First-principles data

B-Nb2O5 (C2/c) by vdW-DF3-opt1 -> average volume per atom 11.9 Å³ per atom; vs experiment: volume 11.91 Å³/atom (diffraction)
TaHfC2 (R3m) by GGA-PBEsol -> Debye temperature from elastic constants 501.8 K
Mg3Zn2Se2Te3 (Imm2) by r²SCAN -> me* 0.19 m_e
YNiB2 (Amm2), +2.25% uniaxial strain along [100], other dimensions held by HSEsol -> calculated band gap Eg 0.00 eV